First-principles data

r2SCAN predicts that Fe4NiZnB4 [Pmm2] has a magnetic moment of 0.0 μB per atom. r2SCAN predicts that YbMo6S8 [P-1] has a ρ of 5.57 g/cc, a ΔE vs. competing phases of 30 meV/atom, a cohesion energy of 4.97 eV per atom and a density of states at the Fermi level of 0.35 per eV per atom. r2SCAN gives C3 Co3 Fe14 Nd2 [R-3m, rhombohedral] an average volume per atom of 13 Å³ per atom. r2SCAN+U gives Fe2 K3 Na1 O8 [P-3m1, trigonal] a heat of formation of -1.4 eV per atom. r2SCAN predicts that neighborite (NaMgF3) has a B_0 of 78 GPa. When NaMgF3 (Pnma) is measured, the bulk modulus is 75.6 GPa (single crystal, Brillouin scattering). constrained RPA (on PBEsol's bands without spin) predicts that Cr1 Ga1 Li2 O4 [P2/c, monoclinic] has a Hubbard parameter U of the frontier d bands in the constrained random-phase approximation of 4.0 eV, an intra-atomic exchange parameter J_cRPA for the frontier d states of 0.47 eV, a U/W for the frontier d manifold in the constrained random-phase approximation of 3.90 and an interionic electron-transfer cost normalised to the hopping-induced spread of the orbitals of 4.22. r2SCAN predicts that As1 Ge1 Mn2 [P-6m2, hexagonal] has a ρ of 6.39 g/cc, a cohesion energy of 3.60 eV per atom and a density of states at the Fermi level of 0.36 per eV per atom. r2SCAN gives Hg1 Sn1 Te4 Tl2 [I-42m, tetragonal] a heat of formation of -0.3 eV per atom.